Calculated properties

alunite (KAl3(SO4)2(OH)6) by r²SCAN+rVV10 → longitudinal speed of sound 7.15 km/s, transverse speed of sound 4.44 km/s, Debye temperature 684 K
CrP4 in C2/c by r²SCAN → longitudinal speed of sound 7.17 km/s, transverse speed of sound 4.37 km/s, Debye temperature 549 K
body-centered cubic vanadium by r²SCAN+D3 → longitudinal speed of sound 6.09 km/s, transverse speed of sound 2.16 km/s, Debye temperature 297 K; vs lab value: longitudinal speed of sound 6 km/s (polycrystal, 293 K), transverse speed of sound 2.785 km/s (polycrystal, ultrasonic), Debye temperature 399 K (0 K, from elastic constants)
orthorhombic iodine by revTPSS → longitudinal speed of sound 1.59 km/s, transverse speed of sound 1.02 km/s, Debye temperature 65.1 K; vs lab value: Debye temperature 106 K (calorimetric, heat capacity Debye fit)